| formula | space group | system | method | remark | result | experimental value |
|---|---|---|---|---|---|---|
| RaF2 | Fm-3m | (111) surface | DFT-r2SCAN | - | ionization potential 7.3 eV | - |
| Mo3Si4 | I4/mmm | (110) surface | DFT-r2SCAN | - | surface energy γ 2.2 J/m² | - |
| NdMg2Ag | Fm-3m | (110) face | DFT-r2SCAN | - | surface energy γ 0.9 J/m² | - |
| Cu2MgSiTe3S | Cm | - | DFT-HSE06 | - | formation energy -0.5 eV/atom | - |
| sulvanite-type Cu3NbTe4 | - | - | a search for surface states (r²SCAN+rVV10) | - | computed extent of unoccupied surface states into the band gap 0.05 eV; computed extension of filled surface states into the gap from the valence band edge 0.00 eV; computed part of the energy gap Eg taken up by surface states 0.05 eV | - |
| Ca3Ni4V(SO4)8 | C2/m | - | r²SCAN+U | - | formation energy -1.9 eV/atom | - |
| Hf3MnCo8 | R3m | - | DFT-r2SCAN | - | atomic volume 13 Å³/atom | - |
| K4(CO3)2·3H2O | C2/c | (010) face | DFT-r2SCAN | - | surface energy γ 0.3 J/m² | - |
| Ir2Sn3 | P6_3/mmc | (10-10) face | DFT-r2SCAN | - | WF 4.4 eV | - |
| Cd2PbAs4 | Pnma | (102) face | DFT-r2SCAN | - | surface energy γ 0.4 J/m² | - |
| AgCd2GaS4 | I-42m | - | DFT-r2SCAN | - | mass density 4.71 g/cm3; formation energy with respect to competing phases 1 meV atom⁻¹; cohesive energy (E_coh) 3.17 eV/atom | AgCd2GaS4 (orthorhombic): density 4.7557 g/cm³ (from X-ray cell) |
| Sr2BeN2 | I4/mmm | - | DFT-r2SCAN | - | atomic volume 17 Å³/atom | - |
| ThPdGa5 | P4/mmm | (112) face | DFT-r2SCAN | - | surface energy γ 1.0 J/m² | - |
| Na5H7Se4O18 | P-1 | - | DFT-r2SCAN | - | magnetic moment 0.0 μB per atom | - |
| CuZn2AlSe4 | I-42m | chlorine interstitial | r²SCAN, against HSE06's band edges | - | donor energy level below the bottom of the conduction band 1.61 eV; acceptor charge transition level referenced to the VBM 1.02 eV; depth ΔE of the deepest defect level from the closer of Ec and Ev 1.02 eV | - |
| SrAl2O4 (strontium aluminate) | C2 | - | HSE06 with spin-orbit coupling | - | difference between the direct and fundamental band gaps (HSE06+SOC) 0.15 eV; HSE06 band gap reduction due to spin-orbit coupling 0.00 eV | - |
| monoclinic perovskite bismuth scandate | - | (111) face | DFT-r2SCAN | - | semilocal electron affinity χ = E_vac − EC 2.24 eV; depth of the valence band maximum below the vacuum level in semilocal DFT 5.57 eV | - |
| Zn2FeGaTi2(PO4)6 | R3 | - | r²SCAN+U | - | bulk modulus 150 GPa | - |
| YHf3N4 | P6_3/mmc | single molybdenum impurity atom | DFT-r2SCAN | - | ΔH_sol(Mo) 1.14 eV; heat of solution of molybdenum at its solubility limit 1.29 eV; V(cell with one Mo solute) − V(pristine cell) -1.7 Å³ | - |
| ilmenite-type lithium metaarsenate | R-3 | - | DFT-HSE06 | - | atomic volume 10 Å³/atom | volume 9.48 Å³/atom (diffraction) |
| Y2Si | Cmcm | - | DFT-PBEsol | - | atomic volume 25 Å³/atom | - |
| Cu16Cd7Si9Se24S8 | Cm | no spin | r²SCANh | - | computed band gap 1.6 eV | - |
| Hf7Zr8WO32 | I-42m | - | DFT-r2SCAN | the magnetic order is undecided | magnetic moment 0.0 μB per atom | - |
| YCu4Si2 | Cmmm | (010) face | DFT-r2SCAN | - | Ead (intact H2, r2SCAN) -0.20 eV | - |
| CaRu2Al2B | P4/mmm | - | DFT-PBEsol | - | mass density 5.34 g/cm3; formation energy with respect to competing phases 37 meV atom⁻¹; density of states at the Fermi energy 0.38 per eV per atom | - |
| inverse trirutile Cr2WO6 | P42/mnm | element: O, u: W 0 | r²SCAN+U with 0 eV on W | - | formation energy of a surface O vacancy 2.79 eV | - |
| LaCuAl3 | I4mm | - | DFT-r2SCAN | - | shear modulus G 58 GPa; Young's modulus 142 GPa | - |
| Sc6Sb5Se | C2/m | - | r²SCAN+rVV10 | - | degree of elongation of the equilibrium particle shape 1; Wulff shape flatness 1; mean surface energy of the equilibrium morphology 0.701 J/m²; formation energy of a 5-nanometer particle -1.096 eV/atom; sphericity Ψ of the equilibrium particle shape 0.81 | - |
| NiOsSb4 | P2_1/c | - | DFT-r2SCAN | - | bulk modulus 107 GPa | - |
| GdScO3 | Pnma | neutral O vacancy, O-rich | DFT-r2SCAN | - | formation energy E_f 6.9 eV | - |
| PdZnIn | Pnma | - | DFT-r2SCAN | - | bulk modulus 104 GPa | - |
| La3Zr5N8 | R-3m | - | DFT-r2SCAN | - | mass density 7.28 g/cm3; formation energy with respect to competing phases 71 meV atom⁻¹; cohesive energy (E_coh) 6.65 eV/atom; density of states at the Fermi energy 0.24 per eV per atom | - |